Simulation summary

Compound; Symmetry; Case; Method; Remark; Result; experimental value
Cu5NiCo2; I4/mmm; -; EAM (force field); -; "transverse speed of sound in a polycrystal 2.648 km/s; elastic Debye temperature 389.6 K"; -
LaYSbTe; #160; -; DFT (PBEsol); -; elastic Debye temperature 239.6 K; -
titanium hafnium carbide Ti2HfC; #194; -; PET-OMAD-S (machine-learned potential); -; bulk modulus 121 GPa; -
Ti; #191; -0.75% [0001] uniaxial strain; DFT (r2SCAN); -; "lattice constant a 4.574 Å; lattice constant c 2.804 Å; density 4.695 g/cm³; mean distance to the nearest neighbour 2.695 Å; shortest distance from Ti to its first shell of neighbours 2.641 Å; longest distance from Ti to its first shell of neighbours 2.990 Å"; "unstrained Ti (P6/mmm): a = 4.598 Å; unstrained Ti (α, hexagonal close-packed, P63/mmc): density 4.51 g/cm³ (298 K)"
silver strontium iodide Ag2SrI4; #12; -; PET-OMat-S+D3(BJ) (machine-learned potential); -; volume 37.3 Å³/atom; -
intermetallic CaSc2PdPt; #63; -; hybrid DFT (HSE06); -; calculated band gap 0.00 eV; -
intermetallic IrAg2CuAl4; #156; -; DFT (r2SCAN); without LO-TO splitting; top optical phonon 380 cm-1; -
InB3Sb2As2; Amm2; -; DFT (LDA); without LO-TO splitting; top optical phonon 608 cm-1; -
hexagonal BN; -; -; EV93; -; calculated smallest direct gap 4.877 eV; BN (hexagonal layered, P63/mmc): smallest direct gap 6.36 eV (film, 300 K, photocurrent excitation spectroscopy)
LiIO3; #31; -; GW (G0W0@r2SCAN); -; "onset of strong absorption (10 per μm) 5.239 eV; reflectance at 589 nm 10.47 %; refractive index at 589 nm 1.957; extinction coefficient at 589 nm 0.000; refractive index at 193 nm 2.500; extinction coefficient at 193 nm 0.764"; LiIO3 (P63): refractive index 1.86 (single crystal)
B4P2AsSb; P-4m2; -; PET-OMat-S (machine-learned potential); -; "shear modulus (Hill average) 114.5 GPa; Young's modulus (Hill average) 265.5 GPa; elastic constant C11 289.2 GPa; elastic constant C12 31.35 GPa; elastic constant C13 67.58 GPa; elastic constant C33 257.1 GPa"; -
Cs2K2OAt2; #139; -; DFT (PBEsol); -; calculated smallest direct gap 1.185 eV; -
intermetallic K4CdBi2; #166; -; DFT (r2SCAN); -; calculated smallest direct gap 0.772 eV; -
HgZn3STe3; R3m; -; hybrid DFT (HSE06); -; calculated smallest direct gap 0.529 eV; -
rubidium cesium sulfide RbCsS; #216; -; DFT (LDA); -; lowest optical phonon at the zone centre (negative if imaginary) 78.41 cm⁻¹; -
Mg3Zr2; R-3m; -; hybrid DFT (HSE06); -; density of states within about 0.2 eV of the Fermi level 0.378 states/eV per atom; -